Simulation summary

(110) tetragonal S2Sn surface (space group I-42d), 8.7 Å film / PBE+D3 / theoretical smallest direct gap 1.627 eV [observed: bulk S2Sn (P-3m1): smallest direct gap 2.88 eV (optical measurement)]
(110) InSb-I surface, 13.9 Å film / SCAN / theoretical smallest direct gap 0.585 eV [observed: bulk InSb (sphalerite, F-43m): band gap 0.18 eV (at Γ)]